Compound, Space group, System, observed, Method, Remark, Result
As2 Cd1, "Pna2_1, No. 33", -, "As2 Cd1 (tetragonal, I4122): hole mass = 0.346 m_e (single crystal, transverse, cyclotron resonance)", PBE, doubtful, hole mass (harmonic mean over directions) 0.594 m_e
Fe1 Ni1 Pt2, "P2/m, No. 10", -, -, SCAN, -, calculated band gap 0.00 eV
rutile-type TaO2, -, at 9 gigapascals, TaO2 (I41/a) at ambient pressure: volume = 11.31 Å³/atom (diffraction), rSCAN, -, volume 11.4 Å³/atom
Hf1 Se1 Te1, -, 2D slab, -, LDA, -, work function 4.99 eV
YSi2, P6/mmm, -, -, PBE, -, density of states within about 0.2 eV of the Fermi level 0.615 states/eV per atom
LiLa2RuO6, P21/c, -1.5% biaxial strain in the (010) plane, unstrained LiLa2RuO6 (P21/c): volume = 12.20 Å³/atom (diffraction), PET-OMat-S (machine-learned potential), -, volume 12.5 Å³/atom
Al10 Ta1 W1, "P312, No. 149", -, -, rSCAN, -, volume 15.5 Å³/atom
B2 RuV, -, -, -, PBE, -, density of states within about 0.2 eV of the Fermi level 1.643 states/eV per atom; mean Fermi velocity 2.890 10⁵ m/s; shear modulus (Hill average) 81.42 GPa; Young's modulus (Hill average) 220.5 GPa; elastic constant C11 328.9 GPa; elastic constant C12 212.7 GPa
Hf1 Pb2 Se6 Ti1, "Pmm2, No. 25", -, -, B3LYP, -, calculated band gap 1.51 eV
MgHg3ZnTe5, Imm2, +0.75% biaxial strain in the (100) plane, -, PBEsol, -, volume 33.2 Å³/atom
Ga1 In3 P4, "Cm, No. 8", "biaxial ε∥ = +1%, (100) plane", -, PBE, -, mean electron mass 0.05 m_e
Ge1 Sb2 Se1 Te3, -, "2D slab, uniaxially strained by +1% along a shortest lattice vector, transverse dimensions unchanged", -, LDA, doubtful, ionization energy 5.25 eV
Hg1 Mn1 S2, "Cm, No. 8", -, -, PBEsol, -, mean distance from the Hg site to its 4 nearest neighbours 2.529 Å
Hf1 Li8 O6, "R-3, No. 148", -, -, PBEsol, -, calculated smallest direct gap 5.676 eV
Cu2 In1 La1 O4, "C2/m, No. 12", "biaxial ε∥ = +1%, (001) plane", -, HSE03, -, calculated smallest direct gap 2.077 eV
Ge11 Sn5, "Pm, No. 6", "biaxial ε∥ = -0.8%, (001) plane", -, PET-OMat-S (machine-learned potential), -, "energy relative to the unstrained cell 1.175 meV/atom; mean in-plane stress, positive in tension -0.854 GPa"
ZrPtSe4, P2/m, +3.38% shear strain between [001] and [010], -, r2SCAN0, -, calculated band gap 0.00 eV
S3 W1, "Pm-3m, No. 221", -, -, rVV10, -, density of states within about 0.2 eV of the Fermi level 0.633 states/eV per atom; mean Fermi velocity 5.291 10⁵ m/s
I8 Pb3 Sn1, "P3m1, No. 156", -, -, MACE-MPA-0 (machine-learned potential), doubtful: it includes the strain energy of another functional's geometry, energy of formation -0.78 eV/atom
LiNbO3-type MgSiO3, -, -, "MgSiO3 (R-3): highest zone-centre phonon = 802 cm⁻¹ (powder, 293 K, Raman spectroscopy)", PBE, without LO-TO splitting, top optical phonon 809 cm-1
Au2 In1 Zr2, "P4/mbm, No. 127", -, -, PBEsol, -, density of states within about 0.2 eV of the Fermi level 0.606 states/eV per atom
Ba1 O6 Ru2 Sr1, "Imm2, No. 44", "under uniaxial strain of +3% in the [010] direction, other dimensions fixed", -, SevenNet-0 (machine-learned potential), -, "energy relative to the unstrained cell 6.808 meV/atom; uniaxial stress, positive in tension 5.347 GPa"
N2 Na1 Nb1, "R-3m, No. 166", "biaxial ε∥ = +3%, (0001) plane", -, PBEsol, -, "energy relative to the unstrained cell 29.19 meV/atom; mean in-plane stress, positive in tension 12.78 GPa"
vacancy-ordered double perovskite Cs2HfCl6, -, -, -, r2SCAN, -, shear modulus (Hill average) 6.34 GPa; Young's modulus (Hill average) 16.12 GPa; elastic constant C11 18.27 GPa; elastic constant C12 8.47 GPa; elastic constant C44 7.54 GPa